DFT results

Within GGA-PBEsol, Zr₂SiN₄ in Fd3̄m, No. 227 is found to have an atomic volume of 11.7 Å³/atom.
A sheet of BiInSe₃ (+1.5% equibiaxial in-plane strain) was studied in HSE (remark: doubtful), where its valence band maximum below the vacuum level equals 6.30 eV.
Au₁₀InBi in C2, No. 5 was studied in r²SCAN (remark: doubtful: it includes the strain energy of another functional's geometry), where its formation energy from the elements equals -0.01 eV atom⁻¹.
Within GGA-PBEsol, Ba₄Ti₃O₁₀ in Cmce, No. 64 (-1.2% [010] uniaxial strain) is found to have a hole effective mass (harmonic mean over directions) of 1.611 m_0, an E_strained − E_unstrained of 1.482 meV per atom and an axial stress under uniaxial loading (tensile positive) of -2.746 GPa.
InGa₄YN₆ in Cm, No. 8 was studied in HSE06@PBE, where its calculated minimum vertical band gap equals 2.365 eV.
Within PET-OMAD-S (machine-learned potential), BaHfIr₆Si₄ in P6/mmm, No. 191 is found to have a formation energy from the elements of -0.65 eV atom⁻¹.
Ti6VSiC4 in P-6m2 was studied in r²SCAN, where its atomic volume equals 12.3 Å³/atom.
In the lab, Ge (Fd-3m) shows a volume of 22.64 Å³/atom (298 K, diffraction). Within GGA-PBE, β-tin Ge in I41/amd is found to have an atomic volume of 19.3 Å³/atom.
Li₅HfNAs₂ in P4/mmm, No. 123 was studied in TPSS, where its density of states N(E) averaged over approximately EF ± 0.2 eV equals 0.096 states/eV per atom.
ordered Sn₀.₂₅Si₀.₇₅ in P4̄m2, No. 115 was studied in DFT-LDA, where its min. optical phonon freq. at Γ (imag. as negative) equals 101.9 cm-1.
ordered Ge₀.₇₅Si₀.₂₅ in C2/m, No. 12 was studied in HSEsol, where its calculated minimum vertical band gap equals 1.100 eV.
SnGe₆C in P3m1, No. 156 was studied in PW91, where its density of states N(E) averaged over approximately EF ± 0.2 eV equals 0.132 states/eV per atom.
Within PET-OMAD-S (machine-learned potential), Sc3Al2N5 in C2/m (-0.75% uniaxial strain along [100]) is found to have an atomic volume of 10.0 Å³/atom.
Within PET-OMAD-S (machine-learned potential), ordered Ga₀.₈₇₅Al₀.₁₂₅As in Cm, No. 8 ((100) plane strained biaxially by +1%) is found to have an atomic volume of 23.1 Å³/atom.
ordered Hf₀.₅Ti₀.₅O₂ in P2₁2₁2, No. 18 ((001) plane strained biaxially by -3%) was studied in GGA-PBE (remark: doubtful), where its me* equals 6.83 m_0.
Sr₃Hf₂ZrO₉ in P3̄m1, No. 164 was studied in GGA-PBE (remark: doubtful: it includes the strain energy of another functional's geometry), where its formation energy from the elements equals -3.37 eV atom⁻¹.
Within revPBE, Ba₃NbTi₂O₉ in P4/mmm, No. 123 (remark: doubtful) is found to have a density of states N(E) averaged over approximately EF ± 0.4 eV of 0.189 states/eV per atom.
strontium digallide in P6/mmm, No. 191 was studied in GGA-PBEsol, where its atomic volume equals 25.3 Å³/atom.
Within GGA-PBEsol, NbCrC in P3m1, No. 156 is found to have a ρ × λ (directional average) of 12.07 10⁻¹⁶ Ω m², a (ρλ)_ab of 12.01 10⁻¹⁶ Ω m², a c-axis resistivity–mean free path product of 12.19 10⁻¹⁶ Ω m², a Poisson's ratio from the Hill-averaged bulk and shear moduli of 0.276, a longitudinal sound velocity vl (polycrystalline) of 7.403 km s⁻¹ and a S-wave velocity of the polycrystalline material of 4.120 km s⁻¹.
Within PET-OMat-S (machine-learned potential), Mg₃Se₂Te in P3m1, No. 156 ((0001) plane strained biaxially by +0.75%) is found to have an atomic volume of 29.6 Å³/atom.
Within HSE06@PBE, lanthanum silver oxysulfide in P4/nmm, No. 129 is found to have a calculated minimum vertical band gap of 2.390 eV.
ordered CdSn₀.₅Si₀.₅O₃ in R3, No. 146 ((101̄0) biaxial strain, ε∥ = -3.6%, ε⊥ = 0) was studied in GGA-PBEsol (remark: doubtful), where its hole effective mass (harmonic mean over directions) equals 2.259 m_0 and its E_strained − E_unstrained equals 37.29 meV per atom.
MgPr2Ni2 in P4/mbm was studied in GGA-PBE, where its formation energy from the elements equals -0.29 eV atom⁻¹.
Within SevenNet-l3i5 (machine-learned potential), Si3Ge3N8 in Cc (+3.6% shear strain between [001] and [010]) is found to have an E_strained − E_unstrained of 4.662 meV per atom and a shear stress component of 3.558 GPa.